InBiTe2 (R-3m) | PET-MAD-S 1.6 (machine-learned potential) | bulk modulus B 32 GPa
ZnPbF6 (R-3) | r²SCAN | lattice parameter c 14.32 Å | calculated density 5.804 g/cm³ | ⟨d_NN⟩ 2.022 Å [experiment: a = 5.21, c = 14.15 Å]
zinc orthovanadate (P-1) | MS0 (remark: doubtful: it includes the strain energy of another functional's geometry) | formation energy from the elements -2.02 eV/atom
Cs3H2F (Fmmm) | r²SCAN | lattice parameter a 6.215 Å | length of lattice vector b 6.215 Å | lattice parameter c 18.65 Å | calculated density 3.870 g/cm³ | ⟨d_NN⟩ 3.062 Å | average distance between Cs and its 6 nearest neighbours 3.108 Å
Sr2Sn (Fm-3m) | PET-OMat-S (machine-learned potential) | longitudinal sound speed in the polycrystalline material 3.552 km/s | transverse wave speed c_T in a polycrystalline solid 2.162 km/s | Debye temperature from elastic wave velocities 202.7 K
HfPtGe (P63mc) | GGA-PBEsol | lowest ω_opt(Γ) (< 0 if imaginary) 73.17 cm^-1
cubic antiperovskite Sr3GeO | r²SCAN | lattice parameter a 5.045 Å | calculated density 4.547 g/cm³ | ⟨d_NN⟩ 2.731 Å | average distance between Sr and its 2 nearest neighbours 2.522 Å
HgGa4As4Se (R3m) | PET-OMAD-S+D3(BJ) (machine-learned potential) | average volume per atom 23.0 Å³ per atom
ordered Al0.5Ga0.5P0.75As0.25 (P3m1) | LDA | calculated minimum direct band gap 1.316 eV
In2BiS (R-3m) | OFR2 (remark: doubtful: it relaxed to a cell whose proportions differ from the given one's by over 8%) | D(E) averaged from about 0.2 eV below to about 0.2 eV above E_F 0.462 states/eV per atom | average Fermi velocity 7.736 10⁵ m/s
WMoRuPt (Ama2) | GGA-PBEsol | D(E) averaged from about 0.2 eV below to about 0.2 eV above E_F 0.722 states/eV per atom
D023 Pd3In, uniaxially strained by -1% along [001] | r²SCAN | lattice parameter a 4.104 Å | lattice parameter c 15.15 Å | calculated density 11.29 g/cm³ | ⟨d_NN⟩ 2.788 Å | minimum first-shell coordination distance d_min of In 2.790 Å | distance from indium to the furthest atom in its first coordination sphere 2.902 Å
AlN (Fm-3m), -1% biaxial strain in the (111) plane | MEAM (force field) | energy difference ΔE with respect to the unstrained lattice 3.919 meV per atom | average in-plane normal stress (+ tensile, − compressive) -7.528 GPa
Li5PS (P4/mmm) | r²SCAN | calculated minimum direct band gap 2.555 eV
AgLaCoAl2 (P4/mmm), in the MgLaCoAl2 lattice | LDA | magnetization M 0.00 μ_B/atom
TaAgZn2 (P4mm) | r²SCAN+SOC | D(E) averaged from about 0.2 eV below to about 0.2 eV above E_F 0.298 states/eV per atom | average Fermi velocity 7.376 10⁵ m/s
Ba3SrTa2O9 (P-3m1) | HSE06 | calculated band gap E_g 4.94 eV
β-mercury sulfide (F-43m) | GGA-PBEsol | maximum phonon frequency at Γ (simulation cell) 170.0 cm^-1
Pt7Cu (Fm-3m) | SG4 | average volume per atom 14.6 Å³ per atom [experiment: volume = 14.77 Å³/atom (diffraction)]
LuAu4 (I4/mmm) | HSE06 (remark: without LO-TO splitting) | highest optical phonon frequency at Γ 174 cm^-1
Nb2TiCN2 (I4/mmm) | r²SCAN | D(E) averaged from about 0.2 eV below to about 0.2 eV above E_F 0.332 states/eV per atom
B6N2P2SbAs (P1) | HSE12s | calculated minimum direct band gap 1.569 eV
BaP (P-62m) | HSE03+SOC | calculated minimum direct band gap 1.100 eV
Hf2ZrTiO8 (Cmm2) | LAK | calculated minimum direct band gap 3.228 eV